Simulation summary

## rhombohedral CsAuF₆ (No. 148), -3% biaxial strain parallel to (10-10)
r2SCAN results
ε(0): 4.2

## tetragonal Mn₂As (No. 129), +3% strain applied along the [100] axis
PBEsol+SOC results
total magnetic moment per atom: 2.00 μB per atom

## tetragonal TiRhCo₂ (No. 123)
r2SCAN results
near-Fermi-level density of states (DOS, window half-width ≈ 0.4 eV): 1.121 states/eV per atom

## cubic Rb₃SeO₄F (No. 215)
WC results
cell volume per atom: 21.1 Å³ per atom

## trigonal InGeAsS (No. 156)
PBEsol+D3(BJ) results
remark: doubtful
CBM effective mass: 0.17 m_0

## orthorhombic SnO₂ (No. 61)
PBEsol results
remark: doubtful
ε(0): 11.3
lab value: SnO2 (P42/mnm): static permittivity = 9 (ceramic)

## KScCdF6 (P312)
mBEEF results
remark: doubtful
hole conductivity effective mass (directional harmonic mean): 7.785 m_0

## hcp Pt (P63/mmc)
EAM (force field) results
softest optical mode frequency at q = 0 (negative if unstable): 63.60 cm⁻¹

## Ta2W4Nb (R-3m)
r2SCAN results
cell volume per atom: 16.6 Å³ per atom

## Cu3Au-type VIr₃, +3% [001] uniaxial strain, lateral dimensions fixed
r2SCAN results
remark: without LO-TO splitting
top zone-centre optical mode: 175 cm⁻¹

## hexagonal Sr₂PdCuP₂ (No. 187)
MACE-MPA-0 (machine-learned potential) results
cell volume per atom: 21.7 Å³ per atom

## A15 V₃Ir, -3% strain applied along the [001] axis
r²SCAN+SOC results
near-Fermi-level density of states (DOS, window half-width ≈ 0.2 eV): 0.551 states/eV per atom
strain energy: 17.06 meV/atom
stress along the uniaxial loading direction (positive for tension): -13.67 GPa

## SrMg2Hf2O7 (I4/mmm)
PBEsol results
cell volume per atom: 12.4 Å³ per atom

## orthorhombic VGa (No. 63), -0.75% biaxial strain parallel to (001)
r2SCAN results
near-Fermi-level density of states (DOS, window half-width ≈ 0.2 eV): 0.456 states/eV per atom
average electron speed at the Fermi level: 2.998 10⁵ m/s
strain energy: 1.085 meV/atom
average in-plane stress (tensile positive): -1.756 GPa

## B19 TiAu, +0.5% biaxial strain parallel to (001)
PBEsol results
cell volume per atom: 16.3 Å³ per atom
lab value: unstrained TiAu (Pm-3m): volume = 17.23 Å³/atom (diffraction)

## CaCuF6 (R-3), -1.6% biaxial strain in the (0001) plane
HSE06 results
remark: doubtful: the run may have ended in a false, metastable or unconverged electronic or spin state
spin polarisation near the Fermi level: 100 %
maximum local spin moment: 0.868 Bohr magnetons